{"formula": "Li₂PtGa", "sg": "F-43m", "measured": "volume = 13.97 Å³/atom (diffraction)", "xc": "optB88-vdW", "mean atomic volume [A^3/atom]": 14.2}
{"formula": "Ti₂AlN MAX phase", "case": "biaxially strained by +1.2% in the (0001) plane", "xc": "PET-OMAD-S (machine-learned potential)", "mean atomic volume [A^3/atom]": 13.1}
{"formula": "GaAs", "case": "at 3 GPa", "measured": "GaAs (F-43m) at ambient pressure: volume = 22.59 Å³/atom (diffraction)", "xc": "PET-OMAD-S (machine-learned potential)", "mean atomic volume [A^3/atom]": 21.8}
{"formula": "SrPt₂", "sg": "Fd-3m", "xc": "GGA-PBE", "mean atomic volume [A^3/atom]": 20.4}
{"formula": "InAl₂PAs₂", "sg": "P3m1", "case": "uniaxial [1-100] strain of -0.75%", "xc": "PET-OMat-S (machine-learned potential)", "mean atomic volume [A^3/atom]": 24.3}
{"formula": "CaAl₂C₂", "sg": "P-3m1", "xc": "LDA", "mean atomic volume [A^3/atom]": 12.5}
{"formula": "B1 SrS", "measured": "volume = 27.26 Å³/atom (diffraction)", "xc": "LDA", "mean atomic volume [A^3/atom]": 25.9}
{"formula": "Ti₂CN", "sg": "P4/mmm", "case": "m/n superlattice, m = 1, n = 1", "xc": "r²SCAN", "mean atomic volume [A^3/atom]": 9.8}